Simulation summary

Formula	Space group	Case	Method	Remark	Result	experiment
Ga₄ZnCu₁₁	Pm3̄m	-	DFT (r2SCAN)	-	shear modulus 35 GPa; Young modulus 96 GPa	-
Ti₃O₃N₂	C2/m	-	hybrid DFT (HSE06)	-	ΔH_f -2.51 eV per atom	-
TiO₂	C2/m	-	DFT (r2SCAN)	-	atomic volume 11.6 Å3/atom	TiO2 (P42/mnm): volume 10.41 Å³/atom (diffraction)
CuPS	P2₁3	-	DFT (r2SCAN)	-	ΔH_f -0.09 eV per atom	-
Sc₃CO₂	P3̄m1	-	DFT (r2SCAN)	-	bulk elastic modulus 168 GPa	-
Li₃SbTe₃	Pna2₁	-	DFT (r2SCAN)	-	bulk elastic modulus 15 GPa	-
Zr₃Sb(100) slab	P4₂/n	-	DFT (r2SCAN)	-	surface energy per unit area 1.57 J/m2	-
TaInO₃	Fd3̄m	-	DFT (r2SCAN)	-	shear modulus 83 GPa; Young modulus 209 GPa	-
Ni2RuSi3	Pmm2	-	DFT (r2SCAN)	-	density 7.15 g/cm^3; cohesive energy of the solid 5.37 eV per atom; DOS(E_F) 0.179 per eV per atom	-
BiIn₃₂P₃₁	P4̄3m	-	r²SCAN+rVV10	-	shear modulus 33 GPa; Young modulus 86 GPa	-
Ba₈B₁₂S₇	P4/mmm	-	r²SCAN+rVV10	-	⟨γ⟩_Wulff 0.64 J/m2; fractional area of the dominant set of symmetry-equivalent faces on the Wulff polyhedron 63 %; flatness of the Wulff construction 3.13; elongation of the crystal's equilibrium form 1	-
Al₄Zn₄Cd₃Se₁₂	P1	-	DFT (r2SCAN)	-	ΔH_f -0.85 eV per atom	-
MnSc14HfO24	P-1	-	hybrid DFT (HSE06)	-	calculated energy gap 3.85 eV	-
Bi₁₁TlPd₆	Cm	-	DFT (r2SCAN)	-	atomic volume 25.6 Å3/atom	-
Fe₈Ca₇LiTe₈O₄₈	P1	-	r²SCAN+U	-	ΔH_f -1.75 eV per atom	-
perovskite CaRbH₃	-	-	DFT (r2SCAN)	-	atomic volume 18.4 Å3/atom	volume 18.80 Å³/atom (diffraction)
Pt₂B	Pnnm	-	DFT (r2SCAN)	-	bulk elastic modulus 250 GPa	-
Nd3BeAlS7	P63	-	DFT (r2SCAN)	-	ε_∞ (r2SCAN) 5.97	-
Zn₃TeO₆	R3̄	neutral O vacancy, O-rich	DFT (r2SCAN)	-	formation energy 2.65 eV	-
CrMn₂SbO₆	R3	-	r²SCAN+U	-	net spin moment 0.00 μB per atom	-
λ-PrBO₃(110) slab	-	-	DFT (r2SCAN)	-	surface energy per unit area 1.06 J/m2	-
La3YSi4O13	P-1	-	DFT (r2SCAN)	-	bulk elastic modulus 128 GPa	-
Ni₂SiO₄	Pnma	-	DFT (r2SCAN)	-	atomic volume 10.1 Å3/atom	volume 10.10 Å³/atom (298 K, diffraction)
Hg3(BF4)2F4	C2/c	(100) surface	r²SCAN+rVV10	a learned potential puts a cut that couldn't be used 0.07 J/m² lower	electron affinity (semilocal DFT) 6.28 eV; ionization potential (semilocal DFT) 8.62 eV	-